Simulation summary

GaIn4AsBi4 (R3m), on the lattice of GaIn4AsSb4
functional: r²SCAN
near-Fermi-level density of states (DOS, window half-width ≈ 0.2 eV): 0.106 states/eV per atom

Mg7Zn (P-6m2), -1% uniaxial strain along [1-100]
functional: BEEF-vdW
remark: doubtful
near-Fermi-level density of states (DOS, window half-width ≈ 0.2 eV): 0.348 states/eV per atom

HfZrAg (P4/nmm)
functional: PBEsol
near-Fermi-level density of states (DOS, window half-width ≈ 0.2 eV): 0.612 states/eV per atom
G_VRH: 45.36 GPa
E_VRH: 120.7 GPa
elastic tensor component C11: 178.0 GPa
elastic tensor component C12: 63.57 GPa
elastic tensor component C13: 108.7 GPa

PdPtNi2Ge2 (P4mm)
functional: SevenNet-0 (machine-learned potential)
formation energy per atom: -0.45 eV/atom

RbInI4O12 (C2), +0.5% biaxial strain in the (001) plane
functional: r²SCAN
maximum first-shell bond length around oxygen: 2.135 Å
out-of-plane strain normal to (001): -0.312 %

Sc4In2AlN7 (I4mm)
functional: vdW-DF2
calculated minimum direct band gap: 0.353 eV

CdSiF6 (R-3)
functional: r²SCAN
average volume per atom: 12.2 A^3/atom

Sr2Y4Au4ZnAgIn6 (Imm2)
functional: PBEsol
formation energy per atom: -0.65 eV/atom

W2TiSiC4 (P3m1)
functional: SCAN
average volume per atom: 12.1 A^3/atom

cinnabar-type CdTe
functional: B3PW91
remark: doubtful
calculated minimum direct band gap: 1.338 eV
expt.: CdTe (F-43m): band gap = 1.47 eV (300 K)

AuCu I
functional: SevenNet-l3i5 (machine-learned potential)
average volume per atom: 15.0 A^3/atom
expt.: volume = 14.39 Å³/atom (diffraction)

HfO3 (Cmcm), +1% biaxial strain in the (010) plane
functional: LDA
average volume per atom: 11.4 A^3/atom